Calculated properties

orthorhombic Ra2OsO6 [Pnnm] | r2SCAN | ρ: 8.87 g/cm^3 | energy above the convex hull of competing phases: 8 meV/atom | atomisation energy per atom: 5.17 eV per atom
orthorhombic Ni3Ru2Al6(112) [Immm], non-spin-polarized | LDA | surface energy σ: 2.3 J/m²
tetragonal MoGeSi [P4/nmm] | rev-vdW-DF2 | atomic volume: 14 Å³/atom
monoclinic Bi12Se19 [C2/m] | r2SCAN+rVV10 | atomic volume: 29 Å³/atom
ilmenite CdTiO3 [R-3] | HSE06 | atomic volume: 12 Å³/atom; vs measured: volume = 11.85 Å³/atom (diffraction)
ErTmAu2 [Fm-3m] | r2SCAN | ρ(300 K) for 8 nm × 8 nm wire from r2SCAN: 32.8 μΩ-cm
tetragonal Hf2Ta2Cu2Ge2Si4SeS [P4mm] | r2SCAN | incompressibility: 144 GPa
tetragonal Ti2CoAl3 [P-4m2] | r2SCAN | heat of formation: -0.5 eV per atom
MnGeO3(SO4) [P-3] | HSE06 | calculated Eg (direct): 2.61 eV | calculated band gap with SOC: 2.55 eV
rhombohedral NaSnP [R-3m] | r2SCAN+rVV10 | ρ: 3.82 g/cm^3 | energy above the convex hull of competing phases: 10 meV/atom | atomisation energy per atom: 3.10 eV per atom
alpha-tungsten monoboride(112) | PBEsol | WF: 4.9 eV
orthorhombic YAlO3 (yttrium monoaluminate) [Pbcm] | r2SCAN (remark: without LO-TO splitting) | highest-frequency Γ mode without LO–TO splitting: 762 cm-1